Calculated properties

r2SCANh predicts that BaAu2SiSe4 (I222, #23) has a formation energy from the elements of -0.91 eV per atom.
HSE06+D3 gives CsNaTe (P4/nmm) a formation energy from the elements of -1.21 eV per atom.
r2SCAN+rVV10 predicts that AgZn2InS4 (I-42m) has a formation energy from the elements of -0.75 eV per atom.
DFT (r2SCAN) gives Y2AlH2 (I4/mmm) a formation energy from the elements of -0.67 eV per atom.
DFT (r2SCAN) predicts that Sr3WN4 (Pmn2_1, #31) has a formation energy from the elements of -1.14 eV per atom.
r2SCAN+rVV10 gives CrNi5 (Cmmm, #65) a formation energy from the elements of 0.03 eV per atom.
DFT (r2SCAN) predicts that YZr4N (C2/c, #15) has a formation energy from the elements of -0.62 eV per atom.
BEEF-vdW predicts that GdPt (Pnma, #62) has a formation energy from the elements of -1.22 eV per atom. Experiment gives it a formation enthalpy of -218.6 kJ/mol (powder, direct synthesis calorimetry).
r2SCAN+rVV10 predicts that SrY2O2 (I4/mmm) has a formation energy from the elements of -2.54 eV per atom.
DFT (r2SCAN) predicts that Cd2Ti3O8 (C2/m, #12) has a formation energy from the elements of -2.71 eV per atom.
DFT (r2SCAN) predicts that Tb16PdP15 (Im-3m) has a formation energy from the elements of -1.80 eV per atom.
DFT (r2SCAN) predicts that NaCuTe2 (P4/nmm) has a formation energy from the elements of -0.46 eV per atom.